A (112̄0)-oriented surface of CoCu₂ in P6̄m2, hexagonal (t_film = 4.9 Å) was studied in HSEsol, where its DOS near EF (about ±0.2 eV) equals 0.320 states/eV per atom and its highest spin magnetic moment among all atomic sites equals 2.105 μB.
Within PBEsol, Zn₂Al₃GaSe₄S₄ in P222, orthorhombic is found to have a mean Al–neighbor distance (4 nearest neighbors) of 2.324 Å.
The (11-20) surface of IrCo4Ni3 in P3m1 (6.3 Å film) was studied in HSE12s (remark: doubtful: the cells may be in different spin or electronic states, so their differences needn't come from the stated change), where its DOS near EF (about ±0.2 eV) equals 0.160 states/eV per atom, its spin polarization around the Fermi energy equals 38.74 % and its highest spin magnetic moment among all atomic sites equals 2.436 μB.
Within PBEsol, ScFe₂Pt₉ in P4/mmm, tetragonal (remark: not the ground state) is found to have a DOS near EF (about ±0.4 eV) of 0.944 states/eV per atom, a spin polarization around the Fermi energy of -22.46 % and a highest spin magnetic moment among all atomic sites of 3.345 μB.
Within HSE06, K₂NaMnCl₆ in I4/m, tetragonal is found to have a calculated max. energy gap near EF of 1.980 eV, a calculated HOMO-LUMO gap of 1.859 eV and a highest spin magnetic moment among all atomic sites of 3.895 μB.
A hafnium dopant on a platinum site in Pt₂B in P6₃/mmc, hexagonal (2.78% Hf substitution) was studied in r2SCAN, where its DOS near EF (about ±0.4 eV) equals 0.432 states/eV per atom.
TiNb₃ in Fm3̄m, cubic was studied in PBEsol, where its DOS near EF (about ±0.2 eV) equals 1.732 states/eV per atom, its mean carrier speed at the Fermi energy equals 4.193 10⁵ m/s, its G_Hill equals 25.04 GPa, its Hill Young's modulus EH equals 71.46 GPa, its elastic tensor component C11 equals 221.2 GPa and its elastic tensor component C12 equals 134.1 GPa. In experiments on Ti0.25Nb0.75 (alloy, Im-3m), the Young's modulus is 104 GPa (298 K, dynamic impact).
A mercury dopant on a silver site in chalcopyrite AgGaS₂ (site fraction 1/8) was studied in SCAN, where its calculated max. energy gap near EF equals 1.026 eV and its calculated HOMO-LUMO gap equals 0.000 eV. Experiment gives undoped AgGaS2 (I-42d) a band gap of 2.64 eV (optical absorption edge).